Formula & Symmetry & Case & measured & Method & Volume [Å³/atom] \\
\hline
chromium dinitride & P$\bar{6}$m2 & - & - & vdW-DF3-opt1 & 8 \\
InAl$_{3}$PAs$_{3}$ & Pmm2 & -1.6% axial strain in the [001] direction & - & PBEsol & 23 \\
LiTaS3 & Pnma & - & - & PBEsol & 18 \\
manganese distannide & I4/mcm & - & volume = 19.94 Å³/atom (157 K, diffraction) & LDA & 18 \\
CrCoPt$_{6}$ & P4mm & (001) biaxial strain, ε = -2% & - & r²SCAN & 14 \\
Mg$_{3}$TaS$_{4}$ & Cmmm & - & - & MACE-MPA-0 (machine-learned potential) & 17 \\
Y$_{5}$N$_{3}$O$_{3}$ & Pmm2 & - & - & PBEsol & 20 \\
Ca2SnPbAsP & P4mm & +1% biaxial strain in the (001) plane & - & PET-OMat-S (machine-learned potential) & 28 \\
Rb$_{2}$CuPo$_{2}$ & Ibam & - & - & PET-MAD-S 1.6 (machine-learned potential) & 40 \\
TiNiAl$_{4}$ & P$\bar{1}$ & - & - & PBEsol & 15 \\
SiBr4 & I-43m & at 0.5 GPa & SiBr4 (P21/c) at ambient pressure: volume = 33.91 Å³/atom (147 K, diffraction) & HSE06+D3 & 39 \\
Pd$_{8}$CuAg & P4/m & - & - & PBEsol & 14 \\